CoCuSn₂ (#187) by DFT-r2SCAN → bulk elastic modulus 112 GPa
InAlS2Se (Cmc21) by GW (G0W0@PBE) → calculated VBM–CBM gap 2.8 eV
cubic perovskite BaZrO₃, point defect Ti_Zr, 1 in every 8 substituted by DFT-HSE06 → calculated widest DOS gap near the Fermi level E_F 4.213 eV, calculated energy separation between the highest filled and lowest empty states 4.213 eV [experiment: undoped BaZrO3 (cubic perovskite, Pm-3m): band gap 4.76 eV (UV-visible transmittance)]
Rh₂MoO₆ (#136) by HISS (remark: doubtful) → calculated minimum direct energy gap 1.544 eV